DFT results

compound; symmetry; theory; remark; magnetization M [μ_B/atom]; measured
monoclinic Ta₄₄CrB₉₀; C2/m, No. 12; r2SCAN; the magnetic order is undecided; 0.02; -
monoclinic Ag₂HgGeSeS₃; Cm, No. 8; HSEsol; -; 0.00; -
monoclinic ordered CuGa₀.₅Al₀.₅SeS; C2, No. 5; r²SCAN+rVV10; -; 0.00; -
orthorhombic Ho₅PdSb₂; Pnma, No. 62; r²SCAN+rVV10; "4f moments left out; the magnetic order is undecided"; 0.11; -
monoclinic Ca₂BiScO₆; P2₁/c, No. 14; HSE06; -; 0.00; -
Rb3(O2)2F; Immm; r2SCAN; the magnetic order is undecided; 0.25; -
tetragonal Bi₁₆O₂₅; I4̄2m, No. 121; r2SCAN; -; 0.05; -
UTaC2; R-3m; r2SCAN; -; 0.00; -
monoclinic MnIr₅; P2/m, No. 10; r2SCAN; -; 0.00; -
marcasite chromium diantimonide; -; r2SCAN; -; 0.00; CrSb2 (I4/mcm): saturation moment per atom = 0.4 μB (saturation moment)
YGaSe3; Cmc21; rev-vdW-DF2; -; 0.00; -
hexagonal vanadium disilicide; -; PBEsol; -; 0.00; -